Simulation summary

Crystal  Space group  System  experiment  Theory  Remark  Calculated energy gap [eV]
monoclinic AgCd$_2$GaSe$_4$ (010) surface  Cm, monoclinic  4.2 Å film  bulk AgCd2GaSe4 (Pmn21): band gap 1.7 eV (293 K, optical absorption edge)  r2SCAN  -  2.17
ScNi  -  film with its surfaces parallel to the (110) planes, about 9 Å thick, with Cu for the outermost Ni  -  BEEF-vdW  -  0.00
hexagonal ScCo$_2$ (10$\bar{1}$0) surface  P6$_3$/mmc, hexagonal  8.2 Å film  bulk ScCo2 (MgCu2 type, Fd-3m): band gap 0 eV (a metal, no gap)  r2SCAN+rVV10  -  0.00
monoclinic CdSe  C2, monoclinic  -  CdSe (phase not stated): band gap 1.7 eV (bulk macrocrystals)  HSE03  doubtful  0.76
MgCoGe  P4/nmm  (100) surface, 9.6 Å film  -  HSE06  -  0.00
Pd2Ge3  Pnma  (001) surface, 9.5 Å film  -  optPBE-vdW  -  0.00
cubic Y$_2$RuCo (110) surface  Fm$\bar{3}$m, cubic  11.8 Å film  -  HSE06  -  0.00
trigonal CsNaHgF$_6$ (11$\bar{2}$0) surface  P312, trigonal  5.9 Å film  -  HSE06  doubtful: the cells may differ in a second way, such as a distortion that only some of them made, so their differences needn't come from the stated change  0.19
Ti$_5$In  -  film with its surfaces parallel to the (010) planes, about 12 Å thick  -  r2SCAN  -  0.00
tetragonal In$_4$GaAs$_5$  I$\bar{4}$, tetragonal  -  Ga0.2In0.8As (alloy, F-43m): band gap 0.51 eV (film, 300 K, direct, epitaxial single crystal on (100) GaAs, n = 1e17 to 1e18 cm-3, electroreflectance)  HSEsol  -  0.41
rhombohedral CdInPSe (11$\bar{2}$0) surface  R3m, rhombohedral  10.5 Å film  -  HSE06  -  1.91
monoclinic BaSbSe$_2$F  P2$_1$/c, monoclinic  -  -  r2SCAN+rVV10  -  1.41
ReFeP  -  film with its surfaces parallel to the (010) planes, about 8 Å thick, with Co for the outermost Fe  -  HSE06  -  0.00
orthorhombic Ti$_6$HfIn  Amm2, orthorhombic  -  -  r2SCAN  -  0.00
orthorhombic TaNb$_5$Mo$_6$ (001) surface  Immm, orthorhombic  13.5 Å film  -  HSE06  -  0.00
tetragonal TaNb$_2$Mo$_5$  I4/mmm, tetragonal  -  -  HSE06  -  0.00
hexagonal CaAu$_2$In (10$\bar{1}$0) surface  P6$_3$/mmc, hexagonal  12.2 Å film  -  r2SCAN  -  0.00
trigonal Ba$_3$TaNbCrO$_9$  P3m1, trigonal  -  -  r2SCAN+rVV10  -  0.00
KZrSe2F  P21/m  -  -  HSE06  -  1.90
orthorhombic CaMg$_2$Ir (010) surface  Cmcm, orthorhombic  10.2 Å film  -  PBEsol  -  0.00
tetragonal Fe$_2$Ni$_3$Cu (110) surface  P4/mmm, tetragonal  5.3 Å film  -  PBEsol+DMFT  -  0.00
V5Ge  Cmmm  (010) surface, 18.4 Å film  -  HSEsol+SOC  -  0.00
ScAl3N4  P-43m  -  -  r2SCAN0  -  5.53
monoclinic ZrTiS$_2$Se$_2$  P2/m, monoclinic  free-standing 2D crystal, 2 layers  -  HSE06+D3(BJ)  -  0.53